At the HSE12s level, wolframite-type NiMoO4 [P2/c] (+2% biaxial strain in the (010) plane) (remark: not the ground state) shows a volume of 10.7 Å3/atom. At the r2SCAN+D3(BJ) level, Cu2GaAl2 [P-3m1] shows a volume of 14.3 Å3/atom. At the PBEsol level, Si6CSn3Ge2 [C2] shows a volume of 21.4 Å3/atom. According to M06-SX, NiAs-type aluminum arsenide has a volume of 17.6 Å3/atom. Measurements on AlAs (F-43m) find a volume of 22.67 Å³/atom (diffraction). According to AM05, CuIr2Mg3 [#65] has a volume of 14.7 Å3/atom. At the r²SCAN level, wurtzite ZnTe [P63mc] (at 0.5 GPa) shows a volume of 28.3 Å3/atom. In the lab, ZnTe (P63mc) at ambient pressure shows a volume of 27.59 Å³/atom (diffraction). According to LDA, D019 GaFe3 (uniaxial [0001] strain of +0.8%) has a volume of 11.0 Å3/atom. Experiment gives unstrained GaFe3 (Pm-3m) a volume of 12.45 Å³/atom (diffraction). At the r2SCAN+SOC level, SnPbSe2 [#123] (biaxially strained by -1.6% in the (001) plane) shows a volume of 27.4 Å3/atom. At the HSE06 level, Cu3Pd [#194] shows a volume of 12.8 Å3/atom. Experimentally, Cu3Pd (P4/mmm) has a volume of 12.50 Å³/atom (diffraction). At the PBEsol level, Sn7Si [#160] (biaxially strained by +1.5% in the (11-20) plane) shows a volume of 33.5 Å3/atom. At the r²SCAN level, MgCuPtZn3 [Amm2] shows a volume of 15.4 Å3/atom. According to HISS, Bi2CuRuO6 [#146] (at 4 GPa) (remark: not the ground state; doubtful) has a volume of 12.6 Å3/atom.